According to LDA, AgBiO3 (R-3) has a density of states N(E) averaged over approximately EF ± 0.2 eV of 0.713 states/eV per atom.

According to MACE-MPA-0 (machine-learned potential), HfTi5N6 (C2/m) (+1.6% uniaxial strain along [100]) has a V/N of 10.1 Å³/atom.

At the PBEsol level, L10 AuCu (P4/mmm) (-1% biaxial strain in the (001) plane) shows a V/N of 14.4 Å³/atom. In the lab, unstrained AuCu (P4/mmm) shows a volume of 14.39 Å³/atom (diffraction).

At the r²SCAN level, orthorhombic Ag5CuSn2 (Pmm2) (-2% isotropic strain within the (100) plane) shows a density of states N(E) averaged over approximately EF ± 0.2 eV of 0.266 states/eV per atom.

According to r²SCAN, tetragonal Br2CdCl4Cs2Sn (I4/mmm) has a V/N of 33.4 Å³/atom.

At the SCAN level, orthorhombic CoFe2Ni4Pd (Pmmm) shows a V/N of 11.3 Å³/atom.

According to PBE, orthorhombic O5TiW (Pmn2_1) (-2.4% isotropic strain within the (001) plane) has a V/N of 13.2 Å³/atom.

According to PBE, rhombohedral Al3As3GaP (R3m) (+2% isotropic strain within the (0001) plane) has a harmonic average of the effective mass of holes over crystal directions of 0.203 m_e, an E(ε) − E(0) of 8.596 meV per atom and a mean in-plane stress (negative in compression) of 2.956 GPa.

According to SCAN, rhombohedral HgK4P2 (R-3m) (remark: doubtful: it includes the strain energy of another functional's geometry) has an E_f of -0.50 eV atom⁻¹.

According to r2SCAN+D3(BJ)-ATM, orthorhombic CaO6SrTi2 (Amm2) (-2% isotropic strain within the (001) plane) has a calculated band-gap energy of 2.55 eV.

At the MS2 level, BN (P-6m2) shows a V/N of 5.8 Å³/atom. In experiments on BN (F-43m), the volume is 5.91 Å³/atom (diffraction).

According to PBE, a 2D sheet of Bi2BrCl4I (biaxial in-plane strain ε = +0.5%) has a harmonic average of the effective mass of holes over crystal directions of 2.918 m_e.